1. orthorhombic tridymite (SiO2) in C222_1, #20: GGA-PBEsol lattice constant a 5.000 Å, lattice constant b 8.875 Å, lattice constant c 8.314 Å; vs experimental value: a = 5.034, b = 8.755, c = 8.212 Å (diffraction, on the paper's own axes)
2. NbTiCN in P-1, #2, neutral N-on-C antisite defect, relative to the pure elements, supercell of 32 atoms: PET-MAD-S 1.6 (machine-learned potential) formation energy -1.35 eV
3. AgBa2Sb (110) surface in Fm-3m, #225, d_slab = 8.9 Å: HSE06@PBE (remark: doubtful: the step to a band edge, which was taken from another method's bands, may not hold here) ionization energy 3.08 eV
4. body-centered cubic V, neutral C in an interstitial position, relative to the pure elements, supercell of 32 atoms: LAK (remark: doubtful: it includes the strain energy of another functional's geometry) formation energy -0.75 eV
5. K3Cs in Fm-3m, #225: r²SCAN density 1.205 g/cm³, mean distance to the nearest neighbour 4.820 Å, lattice constant a 11.13 Å, mean distance from Cs to its 8 nearest neighbours 4.820 Å, mean distance from K to its 8 nearest neighbours 4.820 Å
6. SrCl2 in P-62m, #189: PBE+D4 (remark: doubtful: the cell isn't fully relaxed) volume 25.8 Å³ per atom; vs experimental value: SrCl2 (Fm-3m): volume 28.30 Å³/atom (diffraction)
7. Pb3SSe2 in Immm, #71, neutral vacant Se site, relative to the pure elements, supercell of 30 atoms: GGA-PBE formation energy 2.17 eV
8. AlIn3Sb4 in P-43m: GGA-PBE bulk modulus 40 GPa
9. Ga3As2Sb (100) surface in I-4m2, #119, d_slab = 4.1 Å: GGA-PBE (remark: doubtful: it includes the strain energy of another functional's geometry) surface energy 0.39 J/m²
10. Al3Co in Pm-3m, #221, Pb atom occupying an Al lattice site, on 1 of 24 sublattice sites: PET-MAD-S 1.6 (machine-learned potential) substitution energy 2.94 eV
11. NiTeSe in P3m1, #156, neutral Se-on-Te antisite defect, relative to the pure elements, supercell of 27 atoms: PET-OMat-S (machine-learned potential) formation energy -0.06 eV
12. CuZn4Sr in Cmmm, #65: GGA-PBE density of states within about 0.4 eV of the Fermi level 0.433 states/eV per atom
13. SnSi5 in P2/m, Sb substituting for Sn, 1 in 4: GGA-PBE lattice constant a 5.627 Å, lattice constant b 4.007 Å, lattice constant c 11.97 Å, mean distance from the doped site to its 4 nearest neighbours 2.657 Å, change in volume per atom -0.467 %
14. ZnBeO2 (110) surface in I-42d, #122, d_slab = 6.1 Å: GGA-PBE mean distance to the nearest neighbour 1.671 Å, distance between the film's outermost nuclei 4.880 Å, shortest distance between two atoms 1.536 Å
15. BiLiMg (110) surface in F-43m, #216, d_slab = 4.6 Å: PBE+D3(BJ) (remark: doubtful: the cells may differ in a second way, such as a distortion that only some of them made, so their differences needn't come from the stated change) ionization energy 4.20 eV
16. GaAgSeTe in Cc, #9: GGA-PBEsol calculated smallest direct gap 0.214 eV